With r²SCAN+U, we obtain for Fe4O5 [Cmcm] a mean atomic volume of 10.1 Å3/atom. Measurements on it find a volume of 9.94 Å³/atom (diffraction).

With DFT-PBE, we obtain for V7Cr2B2C7 [Cmmm] a mean atomic volume of 8.9 Å3/atom.

Calculations on Hg5Cd2Se2I10 [Amm2] with DFT-PBE yield a mean atomic volume of 74.9 Å3/atom.

Calculations on Co3O3(PO4) [R3m, rhombohedral] with r²SCAN+U yield a mean atomic volume of 11.1 Å3/atom.

Calculations on CsAu2Sb [P6222, hexagonal] with hybrid DFT (HSE06) yield a mean atomic volume of 46.5 Å3/atom.

Calculations on RbCuO [Cmcm, orthorhombic] with r²SCAN+rVV10 yield a mean atomic volume of 22.9 Å3/atom. In experiments on RbCuO (I4/m), the volume is 22.12 Å³/atom (diffraction).

With r²SCAN+rVV10, we obtain for cubic K2LiAlF6 a mean atomic volume of 11.7 Å3/atom. Experiment gives K2LiAlF6 (Fm-3m) a volume of 12.06 Å³/atom (diffraction).

Calculations on Li4BiS2Br3 [R-3m] with r²SCAN+D4 yield a mean atomic volume of 20.8 Å3/atom.

Calculations on ZrV2B6 [P6/mmm, hexagonal] with DFT-PBE yield a mean atomic volume of 8.6 Å3/atom.

Calculations on Hg3FeF6 [R-3, rhombohedral] with r²SCAN+U yield a mean atomic volume of 18.6 Å3/atom.

With r²SCAN+rVV10, we obtain for CsRbS [P4/nmm] a mean atomic volume of 37.3 Å3/atom.

With DFT (r2SCAN), we obtain for Li3La3Zn2Ge4 [P-3m1, trigonal] a mean atomic volume of 21.5 Å3/atom.

With r²SCAN+U+rVV10, we obtain for Rb2FeCl4 [Fmmm, orthorhombic] a mean atomic volume of 28.0 Å3/atom.

Calculations on V4MoBC4 [Cmcm, orthorhombic] (NSP calculation) with DFT-PBE yield a mean atomic volume of 9.3 Å3/atom.

Calculations on Ac2MnFeO6 [C2/m, monoclinic] with r²SCAN+U yield a mean atomic volume of 12.8 Å3/atom.

With r²SCAN+rVV10, we obtain for BaSi3P2S4 [C2, monoclinic] a mean atomic volume of 22.7 Å3/atom.

Calculations on RbScSe2 [P63/mmc, hexagonal] with r²SCAN+rVV10 yield a mean atomic volume of 27.1 Å3/atom.

With DFT-PBE, we obtain for spinel Y2MgSe4 a mean atomic volume of 28.5 Å3/atom.

Calculations on W3MoSi8 [P4/mmm] with DFT (r2SCAN) yield a mean atomic volume of 13.4 Å3/atom.

Calculations on Ca3La2Tl3 [P63/mcm, hexagonal] with DFT-PBE yield a mean atomic volume of 34.3 Å3/atom.

With DFT (r2SCAN), we obtain for cryolite-type Na3YF6 [P21/c] a mean atomic volume of 14.0 Å3/atom.

With DFT-PBE, we obtain for Al3CrO6 [R32, rhombohedral] a mean atomic volume of 9.0 Å3/atom.

Calculations on hexagonal Hg2NBr with r²SCAN+D4 yield a mean atomic volume of 27.0 Å3/atom.

With r²SCAN+rVV10, we obtain for Na2H2S3O10F2 [P21212, orthorhombic] a mean atomic volume of 12.7 Å3/atom.